First-principles data

With r2SCAN, we obtain for the point defect Re_In in pyrochlore In₂Ge₂O₇ (1-in-8 replacement) a lattice parameter along the a axis of 9.714 angstrom, a doped-site bond distance d_avg, averaged over the 2 nearest neighbours of 2.099 angstrom and a relative change in mean atomic volume of -0.767 %. With PBEsol, we obtain for a (100)-oriented surface of KSr₂RuO₅ (Immm) (film 7.7 angstroms in thickness) (remark: not the ground state) a maximum spin magnetic moment on a single atom of 1.521 μ_B. Calculations on Li₄Tl₂Al₂Se₅S₃ (P1) with PBEsol yield a formation energy from the elements of -0.88 eV atom⁻¹. Calculations on a (100)-oriented surface of IrSi (P2₁/c) (film 8.4 angstroms in thickness) with r2SCAN yield a vacuum work function of 5.05 eV. Experiment gives IrSi (Pnma) a work function of 5.08 eV (photoemission in UHV). With r2SCAN+SOC, we obtain for a (10-10)-oriented surface of SrPtIn (P-62m) (film 19.7 angstroms in thickness) (remark: doubtful: it includes the strain energy of another functional's geometry) a surface energy per unit area of 0.84 J/m^2. With PBEsol, we obtain for a (0001)-oriented surface of Mn₃C₂ (R-3c) (film 6.6 angstroms in thickness) a near-Fermi-level density of states (DOS, window half-width ≈ 0.2 eV) of 1.006 states/eV per atom, a spin polarisation near the Fermi level of -23.70 % and a maximum spin magnetic moment on a single atom of 2.045 μ_B. Calculations on the neutral point defect Scᵢ in ScGaAlN₃ (Cmc2₁) (24-atom simulation cell) with HSE06 (remark: doubtful: a hybrid seldom loses a moment, so this one has probably kept a false state from its start) yield a calculated widest gap in the density of states around E_F of 1.307 eV, a calculated energy of the lowest unoccupied state relative to the highest occupied state of 0.000 eV, a total spin moment m_s of the cell of 0.000 μ_B and a maximum spin magnetic moment on a single atom of 0.000 μ_B. Calculations on Cr₄AuGaC₂ (P-6m2) with MACE-MPA-0 (machine-learned potential) (remark: without LO-TO splitting) yield a highest Γ-point phonon frequency of 487 cm^-1. Calculations on a (010)-oriented surface of SnHg₃Se₄ (Pmn2₁) (film 15.0 angstroms in thickness) with SCAN+rVV10 yield an ionization potential of 4.85 eV. Calculations on the point defect Si_Al (site 5 of 6) in Al₃N₂P (Cm) (1-in-36 replacement) with r2SCAN (remark: doubtful) yield a substitution energy of 1.43 eV. Calculations on CoRh₂Se₄ (Fd-3m) with SevenNet-0 (machine-learned potential) yield a Voigt-Reuss-Hill Poisson ratio ν_VRH of 0.406, an aggregate compressional wave velocity V_P of 3.896 km/s, a v_t (polycrystal) of 1.553 km/s and a θ_D^el of 195.1 K. With r2SCAN, we obtain for La substituting for Ca in CaPdCuZn (R3m) (1 in 8) a near-Fermi-level density of states (DOS, window half-width ≈ 0.4 eV) of 0.401 states/eV per atom.